Calculated properties

In experiments on unstrained Al4C3 (R-3m), the band gap is 2.3 eV (single crystal, optical absorption). With HSE06@PBE, we obtain for rhombohedral tetraaluminium tricarbide (+1.6% biaxial strain in the (0001) plane) a calculated band gap of 2.27 eV.

With PBEsol, we obtain for As2 B5 N1 P2 [R3m] a calculated band gap of 0.00 eV.

In the lab, HfTiO4 (orthorhombic, Pbcn) shows an optical gap of 3.42 eV (film, annealed, indirect allowed transition, XPS Hf:Ti 0.38:0.62, optical absorption). Calculations on hafnium titanate (HfTiO$_4$) [P-4m2] with revTPSS yield a calculated band gap of 2.52 eV.

Calculations on B2 N3 Sb1 [P6$_3$/mmc] with rev-vdW-DF2 yield a calculated band gap of 0.00 eV.

When unstrained InP (sphalerite, F-43m) is measured, the band gap is 1.35 eV (at Γ). Calculations on zinc-blende InP [F-43m] (+2% biaxial strain in the (001) plane) with HSE06@PBE yield a calculated band gap of 0.81 eV.

With HSE06@PBE, we obtain for Be1 Se2 Zn1 [P3m1] (+3% shear strain between [0001] and [11-20]) a calculated band gap of 3.11 eV.

Calculations on a sheet of Br1 I7 Pb2 Sn2 with r2SCAN yield a calculated band gap of 2.44 eV.

When ZrO2 (P21/c) is measured, the band gap is 5.5 eV. With PBE0@PBE, we obtain for m-zirconium(IV) oxide a calculated band gap of 6.31 eV.

Calculations on Al2 N1 P1 [P3m1] with B3LYP yield a calculated band gap of 0.93 eV.

Calculations on Ag2 O4 Pb1 Pd1 [I-4m2] (on the lattice of Ag2PdSnO4) with AM05 yield a calculated band gap of 0.00 eV.

Measurements on unstrained InF3 (R-3c) find a band gap of 8.2 eV. With PBEsol, we obtain for indium trifluoride (InF$_3$) [Pm-3m] (on the lattice of ScF3) a calculated band gap of 4.26 eV.

Experiment gives CdTe (F-43m) a band gap of 1.44 eV (β, 300 K). Calculations on sphalerite-type cadmium(II) telluride with GW (G0W0@LDA) yield a calculated band gap of 1.18 eV.

Measurements on Ba2YNbO6 (Fm-3m) find a band gap of 3.8 eV (powder, diffuse reflectance). Calculations on barium yttrium niobate (Ba$_2$YNbO$_6$) [P4/mmm] (P4/mmm order with 67% unlike pairs) with HSE06@PBE yield a calculated band gap of 4.13 eV.

With rVV10, we obtain for Ni2Ge [P63/mmc] (at 15 GPa) a calculated band gap of 0.00 eV.

With BLYP, we obtain for AlGaAsP [Pmm2] (+2.4% biaxial strain in the (010) plane) a calculated band gap of 1.39 eV.

Calculations on Au1 Na2 P1 [Cmcm] (+1% uniaxial strain along [001]) with GW (G0W0@PBE) yield a calculated band gap of 0.56 eV.

Measurements on BaTiO3 (tetragonal, P4mm) at ambient pressure find a band gap of 3.3 eV. With HSE03, we obtain for rhombohedral barium metatitanate (at 6 GPa) a calculated band gap of 3.48 eV.

Calculations on a sheet of Ga5 In1 Te6 (-2.4% biaxial strain in its plane) with PBE0@PBE yield a calculated band gap of 2.66 eV.

With r2SCAN, we obtain for Ge1 Hf1 O8 Ti2 [P2] (-1.2% biaxial strain in the (001) plane) a calculated band gap of 3.32 eV.

Experiment gives unstrained CdS (phase not stated) a band gap of 2.4 eV (bulk macrocrystals). Calculations on cadmium monosulfide (CdS) [P6$_3$mc] (+1.5% biaxial strain in the (10-10) plane) with HSE06@PBE yield a calculated band gap of 1.94 eV.

Calculations on S1 Se3 W2 [P-6m2] (P-6m2 order with 20% unlike pairs) with HSE06@PBE yield a calculated band gap of 0.96 eV.

With PBE, we obtain for Co3 Ni2 Si10 [C2/m] (+6.75% shear strain between [100] and [010]) a calculated band gap of 0.00 eV.

With r2SCAN+D3(BJ), we obtain for B1 Ga1 P2 [R3m] (-0.8% biaxial strain in the (0001) plane) a calculated band gap of 0.60 eV.

With LDA, we obtain for Ni2 Pd1 Pt1 Si2 [P3m1] a calculated band gap of 0.00 eV.

With HSE06@PBE, we obtain for Ag2 Nb1 O6 Ta1 [C2] (on the lattice of Na2TaNbO6) a calculated band gap of 3.89 eV.

Calculations on Al3 Ni5 [Cmmm] (on the lattice of Ni5Ga3) with PBEsol yield a calculated band gap of 0.00 eV.

Calculations on As1 Ba1 Ca2 P1 [P4mm] (+1.6% biaxial strain in the (100) plane) with GW (G0W0@PBE) yield a calculated band gap of 2.28 eV.

Calculations on Mg2Zn3S5 [R3m] (-3% biaxial strain in the (0001) plane) with PBEsol yield a calculated band gap of 2.29 eV.

In experiments on unstrained TiO2 (phase not stated), the band gap is 3.2 eV (bulk). With GW (G0W0@PBE), we obtain for TiO2 [Fm-3m] (on the lattice of ZrO2) a calculated band gap of 1.81 eV.

Calculations on H2 Rb1 Tl1 [P4/mmm] (on the lattice of CsRbH2) with HSE06 yield a calculated band gap of 1.10 eV.

Calculations on Co1 Nb1 Pb1 [F-43m] (+3% biaxial strain in the (110) plane) with WC yield a calculated band gap of 0.79 eV.

Calculations on a sheet of indium(II) selenide (InSe) with HSE06 yield a calculated band gap of 2.23 eV.